Simulation summary

Q: What does DFT-r2SCAN give for BaH(BH4) (Pmmn)?
A: The formation energy is -0.52 eV/atom.

Q: What does r²SCAN+U give for AgWF8 (P21/m)?
A: The theoretical least direct gap is 1.17 eV.

Q: What does DFT-r2SCAN give for BaMnAs (P4/nmm)?
A: The net magnetic moment is 0.00 μB/atom.

Task: estimate the r²SCAN+rVV10 result for KScGeS4 (P21).
Answer: formation energy -1.34 eV/atom

Q: What does a Pourbaix diagram (r²SCAN, with tabulated energies of ions and oxides) give for La2O2Te (lanthanum oxytelluride) (I4/mmm) (pH: 7)?
A: The driving force to decompose in water at pH 7 and 1.23 V is 1.53 eV per atom, the share of its atoms other than O and H that dissolve or leave as gas at pH 7 and 1.23 V is 0.0 % and the volume of the solids with oxygen that it turns into at pH 7 and 1.23 V, over its own is 1.2.

Task: estimate the r²SCAN+rVV10 result for LuAcCl6 (P42/m).
Answer: density 4.22 g/cm³, energy above competing phases 57 meV/atom and cohesive energy 4.77 eV/atom

Task: estimate the r²SCAN+rVV10 result for FeBrCl (P2/m).
Answer: theoretical least direct gap 0.35 eV

Task: estimate the r²SCAN+U result for MoB2O6 (Pmn21).
Answer: volume 12.3 Å³/atom

Task: estimate the r²SCAN+rVV10 result for KAuCl3 (C2/m).
Answer: density 4.18 g/cm³, energy above competing phases 10 meV/atom and cohesive energy 2.96 eV/atom

Q: What does DFT-r2SCAN give for BaGdMoO4 (Cmcm)?
A: The net magnetic moment is 0.00 μB/atom.

Q: What does r²SCAN+rVV10 give for PtBi2 (platinum dibismuthide) (P-3m1)?
A: The volume is 26.5 Å³/atom.
As measured, PtBi2 (Pa-3) has a volume of 25.09 Å³/atom (diffraction).

Q: What does r²SCAN+rVV10 give for Mn2TeO6 (P42/mnm)?
A: The largest atomic moment is 3.31 μB, the magnetisation is 0.00 T and the lead of parallel spins over the best other order is -36 meV per magnetic atom.

Q: What does DFT-HSE06 give for TlSbO3 (P-3)?
A: The theoretical least direct gap is 3.62 eV.

Q: What does r²SCAN+rVV10 give for FeMoBr6 (Cc)?
A: The density is 4.73 g/cm³, the energy above competing phases is -11 meV/atom and the cohesive energy is 3.21 eV/atom.

Q: What does PBE force theorem, Monte Carlo give for rhombohedral Y2Co17 (transition: Curie)?
A: The Curie temperature by the force theorem is 1208 K.
Measurements on it find a Curie temperature of 1167 K (Th2Zn17 type).

Task: estimate the DFT-r2SCAN result for MgAu2RhO4 (P2/m) (remark: the magnetic order is undecided).
Answer: largest atomic moment 0.13 μB, magnetisation 0.04 T, size of the spin polarisation at Fermi level 21 % and lead of parallel spins over the best other order 2 meV per magnetic atom

Task: estimate the DFT-r2SCAN result for Na2Cu2F7 (C2/c).
Answer: volume 12.1 Å³/atom

Task: estimate the DFT-r2SCAN result for Ba2Cu2MnO2Te2 (I4/mmm).
Answer: formation energy -1.55 eV/atom

Q: What does DFT-PBE give for Ba3La4Bi6 (R3)?
A: The net magnetic moment is 0.00 μB/atom.

Task: estimate the r²SCAN+U result for La2MnRhO6 (P21/c).
Answer: largest atomic moment 3.31 μB, magnetisation 0.00 T and lead of parallel spins over the best other order -6.3 meV per magnetic atom
When LaRh0.5Mn0.5O3 (perovskite, partially B-site disordered, Pnma) is measured, the saturation moment per atom is 0.34 μB (film, 10 K, SQUID magnetometry).

Task: estimate the DFT-HSE06 result for Mg3BeSe4 (P-43m).
Answer: theoretical band gap 3.67 eV

Task: estimate the DFT-r2SCAN result for BeSiO3 (C2/c).
Answer: formation energy -2.95 eV/atom

Q: What does DFT-r2SCAN give for ZnHfN2 (Pmc21)?
A: The volume is 13.3 Å³/atom.

Task: estimate the DFT-r2SCAN result for Be2H2O (I-4m2).
Answer: density 1.50 g/cm³ and cohesive energy 4.18 eV/atom